Crystal, Symmetry, Case, Method, Remark, Result, experimental value
3R-molybdenum(IV) sulfide, R3m, biaxially strained by -1% in the (0001) plane, PBE+D3(BJ), without LO-TO splitting, highest zone-center phonon 467 cm⁻¹, "unstrained MoS2 (P63/mmc): highest zone-centre phonon = 470 cm⁻¹ (300 K, infrared reflectivity)"
Al3Ga3N4Sb2, Amm2, -, r2SCAN, doubtful, density of states within about 0.4 eV of the Fermi level 0.246 states/eV per atom, -
ZrAgSi2, P4/nmm, -, PBEsol, -, volume 16.5 Å³ per atom, -
In4PAs3, Pmm2, -, GFN1-xTB (tight binding), -, shear modulus (Hill average) 15.21 GPa; Young's modulus (Hill average) 41.86 GPa; Poisson's ratio (Hill average) 0.376; Vickers hardness (empirical estimate) 2.297 GPa; longitudinal speed of sound in a polycrystal 3.777 km/s; transverse speed of sound in a polycrystal 1.684 km/s, -
Pb2HfTiO6, Fm-3m, +0.75% biaxial strain in the (001) plane, r2SCAN, -, "energy relative to the unstrained cell 1.571 meV/atom; mean in-plane stress, positive in tension 2.759 GPa", -
NaCoMnO4, Pmmn, -, PBE+U, -, formation energy -1.77 eV per atom, -
TaSiC2, P3m1, -, PBE, -, density of states within about 0.4 eV of the Fermi level 0.301 states/eV per atom, -
Ge2SiN4, I-42d, -, HSE06@PBE, -, computed smallest direct gap 4.235 eV, -
yttrium orthoaluminate (YAlO3), R32, -, MACE-MPA-0 (machine-learned potential), -, bulk modulus 174 GPa, YAlO3 (Pnma): bulk modulus = 200.4 GPa
BN, F-43m, +1% biaxial strain in the (001) plane, PBE0, -, computed band gap 6.34 eV, "unstrained BN (cubic, F-43m): band gap = 6.4 eV"
BiSc5Se2Te7, -, 2D slab, r2SCAN, doubtful, ionization energy 5.95 eV, -
Ca2In2O5, Ima2, -, PBEsol+D3(BJ), doubtful, hole mass (harmonic mean over directions) 0.911 m_e, -
Mo2Se3Te, P-6m2, P3m1 order with 15% unlike pairs, PBE+D3(BJ), -, computed band gap 0.29 eV, "Mo2Se3Te (alloy, P63/mmc): optical gap = 1.42 eV (1 layer, photoluminescence peak)"
Sn3ZnO4, Fmm2, -, SevenNet-0+D3(BJ) (machine-learned potential), doubtful: it relaxed to a cell whose proportions differ from the given one's by over 8%, bulk modulus 22 GPa, -
Nb2WMo, Pmm2, biaxially strained by -1% in the (001) plane, PBE, -, "density of states within about 0.2 eV of the Fermi level 0.611 states/eV per atom; energy relative to the unstrained cell 3.513 meV/atom; mean in-plane stress, positive in tension -3.287 GPa", -
V2S3Se, -, "2D slab, in-plane strain: +4%, biaxial", WC, -, density of states within about 0.2 eV of the Fermi level 0.514 states/eV per atom; spin polarisation near the Fermi level -64.56 %; largest spin moment on one atom 0.878 μB, -
t-hafnium dioxide, -, -, PET-OMat-S+D3(BJ) (machine-learned potential), -, lowest optical phonon at the zone centre (negative if imaginary) 78.19 cm⁻¹, -
GaTaO4, P2/c, on the lattice of InTaO4, PBEsol, without LO-TO splitting, highest zone-center phonon 694 cm⁻¹, -
W2MoTe2SSe3, -, "sheet, -0.75% biaxial strain in its plane", HSE06@PBE, -, computed band gap 1.93 eV, -
O3-NaRhO2, -, "(0001)-plane biaxial strain: +1.5%, cell clamped out of plane", r2SCAN, -, computed smallest direct gap 1.848 eV, "unstrained NaRhO2 (R-3m): band gap = 1.8 eV (298 K, UV-vis diffuse reflectance)"
platinum silicide (PtSi), Pm-3m, -, r2SCAN, -, density of states within about 0.2 eV of the Fermi level 0.294 states/eV per atom; mean Fermi velocity 10.70 10⁵ m/s; energy relative to the Pnma structure 558.3 meV/atom, -
MoTiC2, P-6m2, -, PET-OMat-S (machine-learned potential), without LO-TO splitting, highest zone-center phonon 641 cm⁻¹, -
In3GaAl4O12, R3, at 10 gigapascals, revPBE, -, computed smallest direct gap 3.095 eV, -
lanthanum disilicate (La2Si2O7), P2_1/m, -, MACE-MPA-0+D3(BJ) (machine-learned potential), -, formation energy -3.45 eV per atom, -